Simulation summary

InAl7N8 (P4/mmm) by PET-MAD-S 1.6 (machine-learned potential) -> V/N 9.0 Å3/atom
ZnO, +1.5% [11-20] uniaxial strain by HSE06@PBE -> calculated lowest direct band-gap energy E_dir 2.556 eV [measured: unstrained ZnO (hexagonal, P63mc): band gap 3.35 eV]
rhombohedral GaAl3O6 (R32, no. 155) by revTPSS (remark: doubtful: it includes the strain energy of another functional's geometry) -> E_f -2.79 eV atom⁻¹
monoclinic GeSiO4 (P21, no. 4), [100] axis strained by +1.5%, remaining dimensions unchanged by WC -> calculated band-gap energy 4.52 eV
B2 RuAl by DFT (PBEsol) -> V/N 13.2 Å3/atom [measured: volume 13.39 Å³/atom (diffraction)]
trigonal Zn2SSe (P3m1, no. 156), -2.25% [0001] uniaxial strain by DFT (PBE) -> V/N 21.5 Å3/atom
orthorhombic WVO4 (Cmmm, no. 65) by DFT (PBE) (remark: not the ground state; doubtful: it includes the strain energy of another functional's geometry) -> E_f -2.17 eV atom⁻¹
orthorhombic Sn2Se3Te (Pmn21, no. 31) by PBE+D3(BJ) -> ρ_calc 5.891 g/cm³, average distance from each atom to its closest neighbor 2.692 Å, unit-cell edge length a 4.293 Å, b lattice parameter 11.50 Å, unit cell dimension c 6.870 Å, Sn-site bond length averaged over the 6 nearest neighbours 2.966 Å
rhombohedral Ru2CoNiSi8 (R3m, no. 160) by PET-OMat-S (machine-learned potential) -> elastic modulus C44 48.05 GPa
orthorhombic GaAlP2 (Pmn21, no. 31) by GFN1-xTB (tight binding) -> elastic Debye temperature θ_D 412.0 K
L12 Ni3Si, constrained to the Ni3Ge lattice by DFT (PBE) (remark: without LO-TO splitting) -> highest phonon wavenumber at q = 0 (without LO–TO splitting) 276 cm-1
MgBeZn2S4 (R3m) by DFT (PBEsol) (remark: without LO-TO splitting) -> highest phonon wavenumber at q = 0 (without LO–TO splitting) 597 cm-1
monoclinic Cd4HgZnS6 (Cm, no. 8), at 4 GPa by DFT (PBE) -> calculated lowest direct band-gap energy E_dir 0.919 eV
monoclinic Cu2InAlO4 (C2/m, no. 12), +1% equibiaxial strain in (001), other strain components zero by r2SCAN meta-GGA (remark: doubtful) -> hole effective mass (harmonic mean over directions) 2.965 m_0
InN by PBE+D3(BJ) -> min. optical phonon freq. at Γ (imag. as negative) 81.92 cm-1
Ni2GeSi (Pmm2), +0.8% uniaxial strain along [100] by DFT-LDA -> near-Fermi-level density of states (DOS, window half-width ≈ 0.2 eV) 0.290 states/eV per atom, mean Fermi velocity ⟨v_F⟩ 6.003 10⁵ m/s, E_strain 0.122 meV/atom, uniaxial stress σ (positive in tension) 0.431 GPa
Ge2N2O (Cmc21), +1% biaxial strain in the (001) plane by DFT (PBE) -> m_e* 0.31 m_0
rhombohedral Bi2FeAlSe6 (R3, no. 146) by BLYP -> maximum spin magnetic moment on a single atom 3.391 μB
trigonal GeGa4Te7 (P-3m1, no. 164), -1% [1-100] uniaxial strain by rev-vdW-DF2 -> V/N 26.6 Å3/atom
rock-salt SnSb (Fm-3m, no. 225), (001) in-plane biaxial strain of +1% by DFT (PBEsol) -> V/N 28.6 Å3/atom [measured: unstrained SnSb (Fm-3m): volume 28.79 Å³/atom (diffraction)]
wurtzite CdS (P63mc), -1.6% uniaxial strain along [11-20] by DFT (PBEsol) (remark: without LO-TO splitting) -> highest phonon wavenumber at q = 0 (without LO–TO splitting) 298 cm-1 [measured: CdS (F-43m): highest zone-centre phonon 246 cm⁻¹ (film, 4.1 nm, 100 K, in situ resonant Raman)]
WMoSe4, 2D sheet, constrained to the WMoS4 lattice by WC -> calculated band-gap energy 1.35 eV
tetragonal LiBi (P4/mmm, no. 123), at 4 GPa by PBE+D3 (remark: without LO-TO splitting) -> highest phonon wavenumber at q = 0 (without LO–TO splitting) 306 cm-1
hexagonal Au4InBi (P-6m2, no. 187), at 8 GPa by AM05 -> near-Fermi-level density of states (DOS, window half-width ≈ 0.2 eV) 0.317 states/eV per atom
triclinic Sb4Se3Te3 (P-1, no. 2), (001) in-plane biaxial strain of +2% by r²SCAN+D3(BJ) -> V/N 30.5 Å3/atom
rhombohedral Ge9C (R3m, no. 160) by DFT (PBE) (remark: without LO-TO splitting) -> highest phonon wavenumber at q = 0 (without LO–TO splitting) 591 cm-1
CoB2SnO6 (R-3) by PBE+U -> unit-cell edge length a 4.779 Å, unit cell dimension c 15.12 Å [measured: a = 4.723, c = 14.911 Å (300 K, powder X-ray diffraction)]
Zn2HgS3 (P3m1) by DFT (PBEsol) -> E_f -0.59 eV atom⁻¹
YSc4N5 (R-3m) by SevenNet-0 (machine-learned potential) -> elastic modulus C44 100.7 GPa, ν_H 0.274, longitudinal wave velocity of the polycrystalline aggregate 8.388 km/s, polycrystalline shear wave velocity 4.684 km/s, elastic Debye temperature θ_D 674.7 K
Pt2IrNiSi4 (Pm), +3% uniaxial strain along [001], other dimensions held by DFT (PBE) -> average distance from each atom to its closest neighbor 2.416 Å, shortest center-to-vertex distance in the Ni coordination polyhedron 2.395 Å, maximum distance from Ni to its first-shell neighbors 2.995 Å
trigonal Rb3Cl2Br (P-3m1, no. 164), constrained to the Cs3Cl2Br lattice by PBE0@PBE -> calculated band-gap energy 5.94 eV
trigonal Sn7Si (P3m1, no. 156), +1.5% equibiaxial strain in (10-10), other strain components zero by DFT (PBEsol) -> E_strain 4.838 meV/atom, average in-plane normal stress (+ tensile, − compressive) 1.520 GPa